Task: estimate the r²SCAN result for Zr2NiGeSi (C2/m, monoclinic) (+2.4% biaxial strain in (001), no Poisson relaxation).
Answer: density of electronic states g(E) within roughly 0.2 eV on either side of the Fermi level 0.539 states/eV per atom, E_strained − E_unstrained 19.94 meV per atom and average in-plane stress (tensile positive) 7.703 GPa

Q: What does GGA-PBEsol give for HfTiO4 (P-421m, tetragonal) (-0.5% (001) biaxial strain)?
A: The (001) out-of-plane strain is 0.318 %.

Task: estimate the GGA-PBEsol result for In3Al2N3Sb2 (Imm2, orthorhombic).
Answer: reflectance at 589 nm 28.57 %, refractive index n (λ = 589 nm) 3.184, k at 589 nm 0.570, refractive index n (λ = 193 nm) 1.436 and k at 193 nm 1.830

Q: What does HSE give for Ru3Pt (Imm2) (on the lattice of Ru3Ni)?
A: The density of electronic states g(E) within roughly 0.2 eV on either side of the Fermi level is 0.707 states/eV per atom and the mean Fermi velocity ⟨v_F⟩ is 5.468 10⁵ m/s.

Q: What does AM05 give for Ni2SnSb (P-6m2, hexagonal)?
A: The enthalpy of formation is -0.34 eV atom⁻¹.

Task: estimate the PET-OMAD-S+D3(BJ) (machine-learned potential) result for C34H44 (P-1) (at 1.5 GPa).
Answer: V/N 7.1 Å³ per atom
As measured, C34H44 (P-1) at ambient pressure has a volume of 8.63 Å³/atom (223 K, diffraction).

Q: What does BEEF-vdW give for Ag2NiSn (P4/nmm, tetragonal)?
A: The density of electronic states g(E) within roughly 0.2 eV on either side of the Fermi level is 0.495 states/eV per atom, the modulus of rigidity (Hill average) is 22.45 GPa, the aggregate Young's modulus Y (VRH) is 61.65 GPa, the C11 is 119.5 GPa, the C12 is 53.55 GPa and the C13 is 75.55 GPa.

Task: estimate the r²SCAN result for Mo4Ru5Al (P4/mmm, tetragonal).
Answer: theoretical electronic band gap 0.00 eV

Q: What does SevenNet-0 (machine-learned potential) give for GaIn3AlN5 (R3m, rhombohedral) (remark: without LO-TO splitting)?
A: The highest phonon wavenumber at q = 0 (without LO–TO splitting) is 679 1/cm.

Task: estimate the LDA result for Ta2MnFeIr2Al2 (P-4m2, tetragonal).
Answer: V/N 13.6 Å³ per atom

Q: What does r2SCAN+rVV10 give for Hf2TaMoS8 (P3m1, trigonal)?
A: The C33 is 43.72 GPa, the C44 is 14.30 GPa and the VRH Poisson's ratio is 0.209.

Task: estimate the LAK result for K2WCl4I2 (I4/mmm).
Answer: V/N 31.4 Å³ per atom

Q: What does GGA-PBEsol give for MgFeCl6 (R-3, rhombohedral) (ferromagnetic (10-10) sheets with alternating magnetization)?
A: The theoretical electronic band gap is 0.00 eV.

Task: estimate the optPBE-vdW result for RbZnInCl6 (P312) (on the lattice of CsZnInCl6).
Answer: bulk modulus K 14 GPa

Q: What does r²SCAN give for Na2Nb2Se3S (P3m1)?
A: The Debye temperature Θ_D from the average sound velocity is 366.2 K.

Task: estimate the LDA result for Y4SeS2 (R-3m).
Answer: V/N 22.5 Å³ per atom